PBEsol gives AgCdCuSe2SiTe2 [P1] a G_VRH of 19.16 GPa, an isotropic Young's modulus in the Voigt–Reuss–Hill (VRH) scheme of 51.62 GPa, a highest zone-center phonon frequency of the computed cell of 377.4 cm⁻¹, an energy of mixing ΔE_mix (reference states: Cu2CdSiSe2Te2 and Ag2CdSiSe2Te2, both in space group C2) of 0.222 meV per atom, a ν_VRH of 0.347 and an isotropic aggregate V_P of 3.754 km s⁻¹.
HISS predicts that Ti2SiGeO8 [I-4m2] (remark: without LO-TO splitting) has a top zone-centre optical mode of 1022 cm⁻¹.
PBEsol predicts that Al4GaP5 [R3m] (remark: doubtful) has a lattice contribution to the c-axis thermal conductivity at 300 K of 26.00 W/m-K.
r²SCAN predicts that AgHg2InS4 [I-42m] (+3% uniaxial strain along [001]) has a lattice parameter a of 5.834 Å, a lattice parameter c of 11.95 Å, a theoretical density of 6.143 g/cm^3, a mean nearest-neighbour (NN) spacing of 2.517 Å, a min. In–1NN distance of 2.488 Å and a maximum first-shell In–neighbour separation r_max of 2.488 Å.
mBEEF predicts that ZnGeN2 (zinc germanium nitride) [R-3m] has an electron band mass of 0.35 m_e.
rSCAN predicts that AsSi2Ti6 [P-62m] has a DOS within ~0.2 eV of E_F of 0.382 states/eV per atom.
PET-MAD-S 1.6 (machine-learned potential) gives LaPtSn [P-6m2] (-3.6% (11-20) biaxial strain, out-of-plane dimension fixed) (remark: without LO-TO splitting) a top zone-centre optical mode of 201 cm⁻¹.
optB88-vdW gives BiLaNa2S3Te [Pm] a calculated energy band gap of 1.78 eV.
HSE06 gives AgLiNaSb [P6_3mc] (-0.5% equibiaxial strain in (0001)) a calculated energy band gap of 0.34 eV.
BLYP+D4 gives Be2Cd2STe3 [Pmm2] an atomic volume of 25.7 Å³/atom.
BEEF-vdW gives CuRu2Ta [Fm-3m] a DOS within ~0.2 eV of E_F of 1.327 states/eV per atom, an average Fermi velocity of 2.787 10⁵ m/s, a G_VRH of 75.55 GPa, an isotropic Young's modulus in the Voigt–Reuss–Hill (VRH) scheme of 203.6 GPa, a second-order elastic constant C11 of 273.9 GPa and a second-order elastic constant C12 of 196.1 GPa.
r²SCAN predicts that Ga4AlP3As2 [R3m] (-1.5% biaxial strain in the (10-10) plane) has a static ε_r of 11.4.
PBEsol gives AsGaInP [P-4m2] (uniaxial [001] strain of -0.75%) a strain-induced change in total energy of 0.284 meV per atom and an axial stress under uniaxial loading (tensile positive) of -0.502 GPa.
Experiment gives ZnCN2 (I-42d) at ambient pressure a band gap of 4.32 eV (indirect gap). HSE06 gives ZnCN2 [I-42d] (at 4 GPa) a calculated energy band gap of 5.00 eV.
optPBE-vdW predicts that MgSe2Zn [R3m] has a K_0 of 50 GPa.
When Au3In (Pmmn) is measured, the volume is 17.98 Å³/atom (diffraction). LDA gives Au3In [Pm-3m] an atomic volume of 17.4 Å³/atom.